First-principles data

[DFT (LDA)] In2GeSiO7 (Cm, #8): volume = 12 Å³/atom
[AM05] YZnSn (Ima2, #46): volume = 22 Å³/atom
[DFT-PBEsol] TiIn (P4/mmm, #123), uniaxially strained by -0.75% along [100]: volume = 18 Å³/atom
[DFT-PBEsol] Pb (Fm-3m, #225), under 1 GPa: volume = 29 Å³/atom [measured: Pb (Fm-3m) at ambient pressure: volume 30.32 Å³/atom (diffraction)]
[DFT-PBE] orthorhombic BaI2, biaxially strained by +4.5% in the (001) plane: volume = 47 Å³/atom [measured: unstrained BaI2 (Pnma): volume 42.18 Å³/atom (diffraction)]
[PET-OMat-S (machine-learned potential)] Hg2ZnTe3 (Imm2, #44): volume = 34 Å³/atom
[PET-OMat-S (machine-learned potential)] ZrSi5C5Sn (P3m1, #156): volume = 13 Å³/atom
[DFT (LDA)] fluorite-type CoSi2 (Fm-3m, #225): volume = 12 Å³/atom [measured: volume 12.87 Å³/atom (diffraction)]